Q: What does PBEsol give for RbMoTeO<sub>6</sub> (#149)?
A: The bulk modulus B<sub>0</sub> is 48 GPa.

Task: estimate the PBEsol result for PrNiB2 (Amm2) (on the lattice of PrNiC2).
Answer: lowest zone-center optical phonon frequency (negative if imaginary) 123.6 1/cm

Task: estimate the r2SCAN result for PbSi2CGe2 (P3m1).
Answer: lowest zone-center optical phonon frequency (negative if imaginary) 59.81 1/cm

Task: estimate the LDA result for Mg<sub>2</sub>Zn<sub>5</sub>STe<sub>6</sub> (#160).
Answer: average volume per atom 27 Å³ per atom

Q: What does r2SCAN give for ordered Mg<sub>0.25</sub>Zn<sub>0.75</sub>O (#115) (+3% (001) biaxial strain)?
A: The average κ<sub>L</sub> at 300 K is 30.35 W/(m·K), the phonon thermal conductivity κ<sub>ph</sub> in the plane normal to c at 300 K is 33.19 W/(m·K), the phonon thermal conductivity along the c-axis at 300 K is 24.67 W/(m·K) and the average κ<sub>L</sub> at 300 K (isotopically pure) is 32.48 W/(m·K).

Q: What does PBEsol give for Ta<sub>2</sub>AgGa<sub>5</sub> (#123)?
A: The average DOS within approximately ±0.2 eV of the Fermi level is 0.462 states/eV per atom, the polycrystalline shear modulus in the Voigt-Reuss-Hill approximation is 66.06 GPa, the isotropic Young's modulus in the Voigt–Reuss–Hill (VRH) scheme is 170.8 GPa, the single-crystal elastic constant C11 is 200.6 GPa, the single-crystal elastic constant C12 is 133.3 GPa and the single-crystal elastic constant C13 is 87.66 GPa.

Q: What does PET-OMAD-S (machine-learned potential) give for D022 tantalum trialuminide?
A: The lowest zone-center optical phonon frequency (negative if imaginary) is 170.2 1/cm.

Q: What does rVV10 give for TiSnTaSe<sub>6</sub> (#156) (+2% (10-10) biaxial strain)?
A: The average DOS within approximately ±0.2 eV of the Fermi level is 0.393 states/eV per atom, the E(ε) − E(0) is 4.587 meV per atom and the direction-averaged in-plane stress σ<sub>ip</sub> (positive for tension) is 1.448 GPa.

Task: estimate the LDA result for cobalt monogermanide (#62).
Answer: average DOS within approximately ±0.2 eV of the Fermi level 0.816 states/eV per atom

Q: What does HSE06 give for Tl3SCl (C2/m)?
A: The calculated band gap E<sub>g</sub> is 0.6 eV.

Task: estimate the GAM result for ordered LaP<sub>0.5</sub>Sb<sub>0.5</sub> (#166).
Answer: calculated band gap E<sub>g</sub> 0.0 eV

Task: estimate the PBEsol+DMFT result for Mg<sub>6</sub>NiPtPd<sub>4</sub> (#139) (-1.6% [001] uniaxial strain).
Answer: calculated band gap E<sub>g</sub> 0.0 eV

Task: estimate the WC result for BaMgPO<sub>4</sub>F (#15).
Answer: E<sub>f</sub> -3.1 eV atom⁻¹

Q: What does rVV10 give for arsenic triselenide (#164) (+0.8% (0001) biaxial strain)?
A: The calculated band gap E<sub>g</sub> is 0.3 eV.
Measurements on unstrained As2Se3 (amorphous) find an optical gap of 1.76 eV (300 K, liquid quenched).

Task: estimate the mBEEF result for rock-salt CdS (Fm-3m) (+1.5% uniaxial strain along [001]).
Answer: calculated minimum direct band gap 2.292 eV
When unstrained CdS (P63mc) is measured, the band gap is 2.42 eV (bulk).

Q: What does MS0 give for RbScO<sub>2</sub> (#194) (-1% [1-100] uniaxial strain)?
A: The E(ε) − E(0) is 1.139 meV per atom and the longitudinal stress in uniaxial tension (+) or compression (−) is -2.045 GPa.

Task: estimate the DD-RSH-CAM result for silver lanthanum molybdate (#82) (+1.5% (001) biaxial strain).
Answer: calculated minimum direct band gap 5.576 eV

Task: estimate the HSE06 result for Ag<sub>3</sub>Cd<sub>2</sub>BiO<sub>6</sub> (#12) (-3% (010) biaxial strain).
Answer: average volume per atom 15 Å³ per atom

Q: What does HSE06 give for zircon-type gadolinium arsenate (shear strain of +2.25% between the [110] and [001] directions) (remark: without LO-TO splitting)?
A: The maximum zone-center phonon frequency (no LO-TO splitting) is 894 1/cm.
Measurements on unstrained GdAsO4 (I41/amd) find a highest zone-centre phonon of 887 cm⁻¹ (polarised Raman).

Task: estimate the r2SCAN result for ordered Mg<sub>0.5</sub>Zn<sub>0.5</sub>Te (#115) (-1.2% [001] uniaxial strain).
Answer: calculated minimum direct band gap 2.082 eV

Q: What does HSE06 give for Au<sub>3</sub>Sn<sub>2</sub>Pb (#155)?
A: The average DOS within approximately ±0.4 eV of the Fermi level is 0.315 states/eV per atom.

Task: estimate the HSE06+BSE result for CaF2 (Fm-3m) (+2% uniaxial strain along [110], other dimensions held).
Answer: binding energy of the lowest zero-momentum exciton 1.321 eV, lowest bright exciton energy 8.202 eV and real part of the complex refractive index at 589 nm with excitonic effects 1.570
Experimentally, unstrained CaF2 (Fm-3m) has an exciton binding energy of 1 eV (single crystal, from exciton peak to conduction band bottom, spectra accuracy about 0.6 eV, X-ray emission/quantum yield spectra). Experimentally, unstrained CaF2 (fluorspar, Fm-3m) has a refractive index of 1.434 (at 589 nm).

Q: What does RPA@r²SCAN give for lithium scandate (#122)?
A: The E<sub>f</sub> is -3.0 eV atom⁻¹.

Q: What does PBEsol give for TaAgCo<sub>2</sub> (#123)?
A: The electrical resistivity at 300 K is 19 μΩ cm.